crystal	space group	case	expt.	theory	remark	result
ZrNb2CrN4	Cm	-	-	DFT-PBE	-	magnetization M 0.20 Bohr magnetons per atom
NiAl (nickel monoaluminide)	R-3m, no. 166	initialized in the CuPt-type phase	NiAl (Pm-3m): Poisson's ratio = 0.307	DFT-PBE	-	elastic stiffness coefficient c13 85.02 GPa; elastic stiffness coefficient c33 323.3 GPa; elastic stiffness coefficient c44 62.93 GPa; νH 0.313; longitudinal wave speed cL in a polycrystal 6.300 km/s; transverse wave speed cT in a polycrystalline solid 3.286 km/s
MoReSe4	P-6m2	-	-	DFT-PBE	doubtful: it includes the strain energy of another functional's geometry	formation energy per atom -0.36 eV/atom
Sn3C2Ge	Imm2	-	-	optB88-vdW	-	mean density of states in a window of roughly ±0.2 eV centred on EF 0.079 states/eV per atom